Formula	Space group	Case	Method	Remark	Result	measured
ZrFe2SrO6	Imm2	-	GGA-PBEsol	-	average volume per atom 10.7 Å³/atom	-
MnCr2Mg2O8	Pmn21	-	PBE+U	-	unit cell dimension a 5.923 Å; length of lattice vector b 4.940 Å; cell length c 9.522 Å	-
VTiS4	P-3m1	-	SCAN	-	near-Fermi-level density of states (DOS, window half-width ≈ 0.2 eV) 0.230 states/eV per atom; spin polarization around the Fermi energy 41.05 %; maximum local spin moment 1.137 Bohr magnetons	-
In2NP	R3m	-	GGA-PBEsol	-	ρ_calc 5.682 g cm⁻³; average nearest-neighbour interatomic distance 2.262 Å; unit cell dimension a 3.812 Å; cell length c 19.13 Å; average distance from the In site to the atoms in its nearest-neighbour shell 2.306 Å	-
CoAl2O4	Fd-3m	-	PBE+U	-	total magnetic moment per atom 0.00 μ_B/atom	-
In3N2Sb	I-4m2	-	WC	-	calculated E_g 0.00 eV	-
ordered Hg0.5Zn0.5O	P3m1	-	PBE0	-	calculated E_g 0.64 eV	-
Zn5MgO6	P3m1	+1% [1-100] uniaxial strain	LDA	-	calculated E_g 0.90 eV	-
ordered Sn0.5Si0.5O2	I-4	-	GGA-PBEsol	-	average volume per atom 17.9 Å³/atom	-
SnSi3	P3m1	-	GGA-PBE	without LO-TO splitting	highest phonon wavenumber at q = 0 (without LO–TO splitting) 450 cm^-1	-
low cristobalite (SiO2)	-	pressurized to 8 GPa	GGA-PBEsol	-	average volume per atom 11.0 Å³/atom	SiO2 (P41212) at ambient pressure: volume = 14.35 Å³/atom (diffraction)
InScYN3	P3m1	-1% [0001] uniaxial strain	PET-OMAD-S (machine-learned potential)	-	average volume per atom 12.6 Å³/atom	-
Ta6GeSi	Pm-3	-1% biaxial strain in the (001) plane	r²SCAN	-	ρ_calc 14.79 g cm⁻³; average nearest-neighbour interatomic distance 2.609 Å; d_min(Ge–first shell) 2.846 Å; distance from germanium to the furthest atom in its first coordination sphere 2.880 Å; out-of-plane strain ε_⊥ for the (001) orientation 0.847 %	-
ordered Mg0.5Zn0.5O	P3m1	-	GGA-PBEsol	-	softest optical mode frequency at q = 0 (negative if unstable) 130.8 cm^-1; average ε_∞ 3.804	-
GaP	R-3m	-	GGA-PBE	-	bulk elastic modulus 65 GPa	GaP (cubic, F-43m): bulk modulus = 89 GPa
cubic HfO2	Fm-3m	-	GGA-PBE	-	softest optical mode frequency at q = 0 (negative if unstable) 224.9 cm^-1; average ε_∞ 5.249; static refractive index n(0) averaged over directions 2.291; birefringence (n_e − n_o) 0.000	HfO2 (phase not stated): electronic permittivity = 4 (from refractive index squared), refractive index = 2.122 (at 589 nm)
Mn2OTe	P-6m2	-	HSE	-	maximum local spin moment 4.331 Bohr magnetons	-
InCu2ScO4	P-3m1	biaxially strained by -3% in the (0001) plane	LDA	-	electron band mass 0.46 m_e	-
NaPbAs	P4/nmm	-	PBE+D3(BJ)	-	average volume per atom 29.5 Å³/atom	-
Ti2Sn2S5Se3	Pm	-	LDA	-	average volume per atom 20.8 Å³/atom	-
Ni2Hf3Si3	Cmcm	(100)-plane biaxial strain: +3.6%, cell clamped out of plane	GGA-PBE	-	near-Fermi-level density of states (DOS, window half-width ≈ 0.4 eV) 0.510 states/eV per atom	-
SnZnCa8O10	R-3m	-	MACE-MPA-0 (machine-learned potential)	-	second-order elastic constant C44 49.95 GPa	-
TiCaO3	P4mm	-	GW (G₀W₀@PBE)	-	calculated E_g 4.01 eV	TiCaO3 (Pnma): band gap = 3.24 eV (powder, diffuse reflectance)
AlGa4InSb6	Cm	biaxially strained by -3% in the (001) plane	r²SCAN	-	unit cell dimension a 14.13 Å; length of lattice vector b 4.270 Å; cell length c 12.65 Å; ρ_calc 5.518 g cm⁻³; average nearest-neighbour interatomic distance 2.632 Å; d_min(Sb–first shell) 2.601 Å	-
CuPt-ordered In0.5Ga0.5Sb	-	-	LDA	-	polycrystalline shear modulus in the Voigt-Reuss-Hill approximation 25.33 GPa; Hill Young's modulus E_H 64.96 GPa; second-order elastic constant C11 85.88 GPa; second-order elastic constant C12 32.93 GPa; second-order elastic constant C13 28.52 GPa; second-order elastic constant C33 95.98 GPa	-
NbSrO3	Pm-3m	pressurized to 20 GPa	rev-vdW-DF2	-	near-Fermi-level density of states (DOS, window half-width ≈ 0.2 eV) 0.209 states/eV per atom	-
Co2OSeI2	P4mm	-	LDA	-	near-Fermi-level density of states (DOS, window half-width ≈ 0.2 eV) 0.944 states/eV per atom; spin polarization around the Fermi energy -48.96 %; maximum local spin moment 1.033 Bohr magnetons	-
ZnCaMgO3	P3m1	-	MACE-MPA-0 (machine-learned potential)	-	softest optical mode frequency at q = 0 (negative if unstable) 61.00 cm^-1	-
CrTiN	P3m1	at the lattice parameters of TiWN	GGA-PBEsol	doubtful	average nearest-neighbour interatomic distance 2.021 Å; average Cr-site bond length (3 nearest neighbors) 1.988 Å	-
YPbPS	P4/mmm	-1.2% biaxial strain in the (001) plane	GGA-PBE	-	unit cell dimension a 4.057 Å; cell length c 5.853 Å; ρ_calc 6.192 g cm⁻³; average nearest-neighbour interatomic distance 2.868 Å; d_min(S–first shell) 2.868 Å; distance from sulfur to the furthest atom in its first coordination sphere 2.927 Å	-
Ag2CuSn	Pmm2	-	GGA-PBEsol	-	average volume per atom 16.8 Å³/atom	-
Al6ZnPd	Pmmm	-3% [100] uniaxial strain	GGA-PBEsol	-	unit cell dimension a 2.775 Å; length of lattice vector b 5.657 Å; cell length c 7.775 Å; ρ_calc 4.540 g cm⁻³; average nearest-neighbour interatomic distance 2.702 Å; d_min(Pd–first shell) 2.674 Å	-